First-principles data

At the r2SCAN+SOC level, NiCoZr2Si2 [C2/m, #12] (-1.5% uniaxial strain along [100]) shows an electronic DOS in a window of about ±0.2 eV centered on the Fermi energy of 0.517 states/eV per atom. At the GGA-PBEsol level, Be4Hg2SeTe5 [P3m1, #156] shows a volumetric mass density of 6.376 g/cm3, a nearest-neighbor distance averaged over all atoms of 2.465 Å, an a of 4.100 Å, a c-axis lattice parameter of 20.65 Å and an average distance from the Be site to its 4 nearest neighbors of 2.450 Å. According to GLLB-SC, cubic double perovskite strontium aluminum niobate has an electron effective mass of 1.16 m₀. In the lab, Pt3V (I4/mmm) shows a saturation moment per atom of 0.025 μB (4.2 K, high-field magnetization to 150 kOe). At the r²SCAN level, TiAl3-type Pt3V shows a magnetic moment of 0.26 Bohr magnetons per atom. According to HSE06+D3, C10H10O2S2 [C2/c, #15] (+0.75% biaxial strain in the (010) plane) has a computed energy band gap of 4.70 eV. At the r²SCAN level, Ni3CoRu4 [Imm2, #44] (at 10 GPa) shows a magnetic moment of 0.18 Bohr magnetons per atom. At the r²SCAN level, PdV2Si2 [P4/mbm, #127] (-0.75% biaxial strain in the (001) plane) shows a relative change in the (001) interplanar spacing of 0.952 %. At the SCAN level, sudovikovite (platinum(IV) selenide) (remark: doubtful: it includes the strain energy of another functional's geometry) shows a ΔE relative to P21/c of -152.4 meV atom⁻¹. At the SevenNet-l3i5 (machine-learned potential) level, YFe2NiGa4 [R-3m] shows a frequency of the lowest Γ-point optical mode (negative values denote imaginary frequencies) of 81.70 cm-1. According to r²SCAN, CsRb2MnO4 [I-42m] (at 1 GPa) has a maximum spin magnetic moment on a single atom of 1.559 μB. At the PET-OMAD-S+D3(BJ) (machine-learned potential) level, tetraphosphorus nonasulfide (P4S9) [P21/c, #14] (-2% uniaxial strain along [100]) shows a strain-induced change in total energy of 0.647 meV atom⁻¹ and an axial stress under uniaxial loading (tensile positive) of -0.437 GPa. According to HSEsol, CuNiCo4 [P-6, #174] has a magnetic moment of 1.44 Bohr magnetons per atom. At the HSE level, Sc2GaB2P4N [Imm2, #44] shows a computed energy band gap of 0.00 eV. According to HSE06+D3, C7H8O2S [P-1] has a computed energy band gap of 3.74 eV. According to HSE, ZrNb3Fe [R3m] (remark: doubtful: it includes the strain energy of another functional's geometry) has a formation enthalpy of 0.38 eV atom⁻¹. According to GGA-PBEsol, rhombohedral erbium oxide fluoride (-1% biaxial strain in the (0001) plane) has a magnetic moment of 1.00 Bohr magnetons per atom. At the HSE06+D3 level, GeI3 [R-3, #148] (at 2 GPa) shows a relative change in volume ΔV/V0 of -19.53 %. According to WC, ScBiAu2Se4 [Amm2, #38] has a mean atomic volume of 26.9 Å^3/atom. At the GGA-PBEsol level, a 2D sheet of plutonium(III) bromide (PuBr3) (remark: without LO-TO splitting) shows an ω_max(Γ) of 169 cm-1. According to GGA-PBEsol, Ni3Ru2CoSi6 [P4mm, #99] has an electronic DOS in a window of about ±0.4 eV centered on the Fermi energy of 0.463 states/eV per atom. According to r²SCAN, SrPd5Ge2 [Immm] (at 9 GPa) has an electronic DOS in a window of about ±0.2 eV centered on the Fermi energy of 0.369 states/eV per atom. At the SCAN0 level, BiCu2YO2Se2 [Cmm2, #35] shows a computed energy band gap of 2.79 eV. According to LAK, Sc4Sb3Se [Cmmm, #65] (+1% biaxial strain in the (001) plane) has a computed energy band gap of 0.00 eV. At the GGA-PBEsol level, Fe6Si [R-3m, #166] (spins ferromagnetic) shows an electronic DOS in a window of about ±0.2 eV centered on the Fermi energy of 0.886 states/eV per atom, a spin polarization near EF of 37.59 % and a maximum spin magnetic moment on a single atom of 2.254 μB. According to r²SCAN, Ga2Sn7O6 [C2/m, #12] has a volumetric mass density of 6.449 g/cm3, a nearest-neighbor distance averaged over all atoms of 2.260 Å, an a of 19.02 Å, a unit cell dimension b of 3.330 Å, a c-axis lattice parameter of 8.795 Å and a conventional-cell β of 99.53 degrees. At the GGA-PBEsol level, ordered Sn1.5Ge0.5N [P63/mmc, #194] shows a formation enthalpy of 0.31 eV atom⁻¹. At the HSE level, palladium (Pd) [Im-3m, #229] shows an electronic DOS in a window of about ±0.2 eV centered on the Fermi energy of 0.904 states/eV per atom and an average band velocity magnitude at EF of 7.010 10⁵ m/s. In the lab, MoSi2 (I4/mmm) shows a volume of 13.42 Å³/atom (diffraction). According to PET-OMat-S (machine-learned potential), moly disilicide (MoSi2) [Pnma, #62] has a mean atomic volume of 14.3 Å^3/atom. At the r²SCAN level, Rb2GeH5F [I4mm, #107] shows an elastic-constant Debye temperature TD of 228.2 K. According to mBEEF, V6CO2 [P-31m, #162] has a formation enthalpy of -1.07 eV atom⁻¹. At the GGA-PBEsol level, NbZrW2C4 [P2/m] shows a formation enthalpy of -0.37 eV atom⁻¹. At the GGA-PBEsol level, GaMnSc2 [P4/mmm, #123] shows a bulk modulus K of 88 GPa.